| crystal | symmetry | theory | ratio of bulk to shear moduli (K/G) | longitudinal speed of sound [km s⁻¹] | shear-wave speed cs [km s⁻¹] | Debye-averaged speed of sound [km s⁻¹] | characteristic Debye temperature Θ [K] | theoretical minimum κL [W m⁻¹ K⁻¹] | expt. |
|---|---|---|---|---|---|---|---|---|---|
| Cu2ZnSnS4 | I-4 | DFT-r2SCAN | 2.40 | 5.10 | 2.64 | 2.96 | 325 | 0.79 | Debye temperature = 294 K (polycrystal, calorimetric, relaxation calorimetry) |
| Cs₃O₁₄V₅ | P31m | DFT-r2SCAN | 1.96 | 4.28 | 2.36 | 2.63 | 302 | 0.75 | - |